Computed values

Compound; Space group; System; Functional; Remark; Result; measured
SrPt6Ga4; P-6m2; mercury-on-gallium substitution (9-fold site), 1 out of 12; MS1; -; density of states within about 0.4 eV of the Fermi energy 0.339 states/eV per atom; -
MgBeHg8S4Se6; C2; -; DFT (PBEsol); doubtful: it relaxed to a cell whose proportions differ from the given one's by over 8%; MgHg4S2Se3–BeHg4S2Se3 mixing energy (Imm2 endmembers as reference) -9.401 meV atom⁻¹; -
Mo2S3; P21/m; -; DFT (r2SCAN); -; cell volume per atom 16.7 Å^3/atom; volume = 16.48 Å³/atom (diffraction)
AgNb3O8; Cm; -; DFT (PBEsol); -; "cell length a 13.03 Å; lattice constant b 3.824 Å; unit-cell parameter c 7.244 Å"; -
NbW3C4; Fmm2; -; hybrid DFT (HSE06); -; density of states within about 0.4 eV of the Fermi energy 0.297 states/eV per atom; -
Sc2BiSbO8; Cmmm; (010) surface, 10.4 Å film; DFT (r2SCAN); -; γ_surf 0.78 J/m²; -
SrMgIn3(100) slab; I-4m2; 9.3-Å-thick slab; SCAN+rVV10; doubtful; density of states within about 0.2 eV of the Fermi energy 0.433 states/eV per atom; -
Bi12SnO20; I23; -; DFT (PBEsol); -; "c44 26.58 GPa; polycrystalline Poisson's ratio ν (Hill average) 0.255"; -
Sc3AlO; Pm-3m; -; DFT (r2SCAN); -; cell length a 4.371 Å; -
TaPd; P4/nmm; zirconium-on-tantalum substitution, 1 out of 16; MS1; -; density of states within about 0.4 eV of the Fermi energy 0.511 states/eV per atom; -
Au5Cu6Zn; Immm; (001) surface, 17.7 Å film; AM05; doubtful; density of states within about 0.2 eV of the Fermi energy 0.313 states/eV per atom; -
Pb6Te3SeS2; Pmmm; -; r2SCAN+rVV10; -; cell volume per atom 30.7 Å^3/atom; -
ordered Cd0.2Zn0.8S(100) slab; Imm2; 3.8-Å-thick slab; r2SCAN+D3(BJ); -; computed band-gap energy 3.07 eV; Cd0.2Zn0.8S (alloy, F-43m): band gap = 3.25 eV (film, 190 nm, optical absorption)
PdIn2(010) slab; Fddd; 4.9-Å-thick slab; hybrid DFT (HSE06); doubtful: it includes the strain energy of another functional's geometry; γ_surf 0.84 J/m²; -
ordered In0.25Ga0.75P0.75As0.25; R3m; selenium-on-arsenic substitution, 1 out of 4; DFT (PBEsol); doubtful; substitutional energy -0.09 eV; -
Ti4CoCu3; P4mm; silver-on-copper substitution (next to 2 Co, 6 Cu and 6 Ti), 1 out of 12; PET-OMAD-S (machine-learned potential); -; substitutional energy 0.48 eV; -